Simulation summary

Crystal; Symmetry; Theory; Estimated energy of the first Ce³⁺ 4f–5d absorption band [eV]
Ba4Mg(CN2)4F2; P21/c; PBEsol ΔSCF, scaled to measurement; 3.87